| Compound | Symmetry | Case | Theory | Theoretical band gap [eV] | experimental value |
|---|---|---|---|---|---|
| Au2CuIn3 | P-3m1 | - | PBE | 0.00 | - |
| BiClCuN | R3m | - | LDA (VWN) | 0.29 | - |
| titanium(IV) sulfide | P-3m1 | - | PBE+D3(BJ) | 0.00 | band gap = 0.3 eV (give or take 0.1, an indirect gap, at an unstated temperature, by angle-resolved photoemission, on a nearly stoichiometric sample) |
| HfO6V2 | C222 | -3% biaxial strain parallel to (100), zero out-of-plane strain | vdW-DF-C09 | 0.00 | - |
| AsBiK4Zn | R3m | +1% biaxial strain parallel to (10-10), zero out-of-plane strain | LDA | 0.33 | - |
| Nb3W4 | Cm | +4.5% shear, axes [010] and [001] | PBE | 0.00 | - |
| O5TaV | I4mm | at p = 10 GPa | PBEsol | 0.27 | - |
| Sc2AlN3 | P-3m1 | P3m1 order with 17% unlike pairs | PBE0 | 1.86 | - |
| Al2InN4Y | P2/m | - | PBEsol | 1.39 | - |
| Ag3AsCa3P2 | P-6 | - | PBE | 0.00 | - |
| GaIn3N4 | P3m1 | +0.8% [0001] uniaxial strain | HSE06 | 0.80 | - |
| NiTe2 | P-3m1 | on the lattice of PdTe2 | PBEsol | 0.00 | unstrained NiTe2 (P-3m1): band gap = 0 eV (a metal, no gap) |
| Ge2TiZr | R-3m | -0.8% [0001] uniaxial strain | LDA | 0.00 | - |
| LaLuO3 | P3m1 | - | LDA | 3.96 | LaLuO3 (Pnma): optical gap = 5.6 eV (at an unstated temperature, on a single crystal) |
| Ti2Nb3VN6 | Cm | -3% biaxial strain in the (001) plane, other dimensions held | PBE | 0.00 | - |
| beta-YDS | C2/m | - | GW (G0W0@PBEsol) | 6.90 | - |